Computed values

1. NbAu (P4/mmm): vdW-DF-C09 cell volume per atom 17.1 Å3/atom
2. HfSiO4 (I41/amd), +1.5% uniaxial strain along [001], other dimensions held: DFT (r2SCAN) wavenumber of the lowest-lying optical phonon at the Brillouin zone centre (negative if imaginary) 143.6 1/cm
3. AuCuSc10 (I4/mmm): DFT (PBEsol) incompressibility 62 GPa
4. BaFe2S6Sr (Fm-3m): DFT (r2SCAN) net magnetic moment μ 0.85 μB/atom
5. PbSiSn2 (I-42d), +2% uniaxial strain along [110], other dimensions held: DFT (r2SCAN) average nearest-neighbor distance 2.706 Å, shortest Sn nearest-neighbour distance 2.635 Å, maximum distance from Sn to its first-shell neighbors 2.933 Å
6. cubic Sr2Si (Fm-3m): revTPSS cell volume per atom 37.0 Å3/atom; vs experiment: Sr2Si (Pnma): volume 33.35 Å³/atom (diffraction)
7. Ge3SiSn2 (P3m1): hybrid DFT (HSE06) E_f 0.10 eV atom⁻¹
8. Br4H2KTl (I422), on the lattice of KTlH2Cl4: DFT (PBEsol) wavenumber of the lowest-lying optical phonon at the Brillouin zone centre (negative if imaginary) 13.77 1/cm, mean electronic dielectric constant ε_∞ 4.359, polarization-averaged long-wavelength refractive index 2.088, refractive index difference n_e − n_o -0.189
9. In5Ti3 (Pmmm): TM E_f -0.20 eV atom⁻¹
10. SrB2PtO6 (R-3), +2% biaxial strain in the (11-20) plane: r²SCAN0 theoretical E_gap 4.99 eV
11. Ge2NiPtTi2 (R3m), -1% uniaxial strain along [0001]: DFT (PBEsol) (remark: doubtful) low-frequency dielectric constant 26.4
12. ScCoAgZn (Imm2): DFT (r2SCAN) N(E) within ~0.4 eV of E_F 0.444 states/eV per atom, DOS spin polarization near E_F 12.83 %, max. Γ phonon freq. (computed cell) 252.7 1/cm, largest local spin magnetic moment μ_spin 1.611 μ_B